Zn2SrF6 [P-31m, trigonal] by HSE06 => theoretical direct gap E_g^dir 7.36 eV
LiScS2 [R-3m] by r2SCAN+rVV10 => theoretical direct gap E_g^dir 2.79 eV
cinnabar-type mercuric selenide by HSE06 => theoretical direct gap E_g^dir 1.49 eV; vs lab value: HgSe (F-43m): band gap 0.0 eV (zero-gap material)
CuLi2BN2 [I4/mmm, tetragonal] by HSE06 => theoretical direct gap E_g^dir 2.08 eV, ρ 3.09 g/cm³
Zr3Ac2O9 [P-1, triclinic] by HSE06 => theoretical direct gap E_g^dir 5.34 eV, theoretical E_gap with SO coupling 5.32 eV
RbClO3 [R3m] by r2SCAN => theoretical direct gap E_g^dir 5.67 eV
LiGeBr3 [Pna2_1, orthorhombic] by HSE06 => theoretical direct gap E_g^dir 4.20 eV
InLi3Br6 [C2/m, monoclinic] by HSE06 => theoretical direct gap E_g^dir 3.92 eV
Ag2ZnSnS4 [I-4] by HSE06 => theoretical direct gap E_g^dir 1.64 eV
NaBi(CO3)2 [Pmc21] by HSE06 => theoretical direct gap E_g^dir 5.53 eV, theoretical E_gap with SO coupling 4.58 eV, ρ 4.81 g/cm³, energy relative to competing phases 1 meV per atom
NaTlO2 [R-3m] by r2SCAN => theoretical direct gap E_g^dir 1.15 eV
LaWN3 (lanthanum tungsten nitride) [Pna2_1, orthorhombic] by HSE06 => theoretical direct gap E_g^dir 1.46 eV; vs lab value: LaWN3 (R3c): smallest direct gap 2.2 eV (powder)
LiHSe (lithium hydrogen selenide) [Ama2, orthorhombic] by HSE06 => theoretical direct gap E_g^dir 3.77 eV
α-Hg2MoO4 [C2/c] by HSE06 => theoretical direct gap E_g^dir 2.67 eV
URbCl6 [R-3, rhombohedral] by HSE06 => theoretical direct gap E_g^dir 3.73 eV
Cs3SiS3 [C2/m, monoclinic] by HSE06 => theoretical direct gap E_g^dir 3.66 eV